Calculated properties

orthorhombic NbRuO<sub>4</sub> (Cmmm), under uniaxial strain of +1.6% in the [100] direction; DFT (PBE); average volume per atom 11.6 A^3/atom
cubic Ni<sub>6</sub>PtMn (Fm-3m), under uniaxial strain of +0.75% in the [001] direction; SevenNet-l3i5 (machine-learned potential); average volume per atom 11.6 A^3/atom
alpha-cristobalite silica; r²SCAN+D4; average volume per atom 13.7 A^3/atom; vs observed: volume = 14.36 Å³/atom (301 K, diffraction)
orthorhombic AlCuAg (Imm2), under uniaxial strain of +1% in the [001] direction; DFT (PBE); average volume per atom 14.8 A^3/atom
cubic HfMg<sub>4</sub>N<sub>4</sub> (P-43m); TPSS; average volume per atom 13.2 A^3/atom
ZrAu2 (I4/mmm), on the lattice of TiAu2; r2SCAN meta-GGA; D(E) averaged from about 0.2 eV below to about 0.2 eV above E<sub>F</sub> 0.446 states/eV per atom; ⟨v<sub>F</sub>⟩ 2.601 10⁵ m/s
monoclinic SnCs<sub>2</sub>Se<sub>3</sub> (C2/m); MS2; average volume per atom 41.4 A^3/atom; vs observed: volume = 41.20 Å³/atom (diffraction)
monoclinic triiron tetraselenide (C2/m), (010)-layered antiferromagnetic order; DFT (PBEsol) (remark: doubtful: it includes the strain energy of another functional's geometry); relative energy vs. the run started from ferromagnetic order 50.41 meV per Fe atom
HfCo2 (Fd-3m), on the lattice of TiCo2; WC; D(E) averaged from about 0.2 eV below to about 0.2 eV above E<sub>F</sub> 1.139 states/eV per atom; largest atomic spin magnetic moment 0.000 Bohr magnetons
orthorhombic Al<sub>6</sub>NbTi (Cmmm), -1.5% strain along [100], no Poisson relaxation; DFT (PBE); lowest zone-center optical phonon frequency (negative if imaginary) 157.8 cm⁻¹
trigonal MoFePSb (P3m1); MACE-MPA-0 (machine-learned potential); ΔE<sub>f</sub> -0.16 eV/atom
rhombohedral AlB<sub>5</sub>N<sub>6</sub> (R32), +2% biaxial strain in (0001), no Poisson relaxation; PBE0@PBE; calculated minimum direct band gap 5.787 eV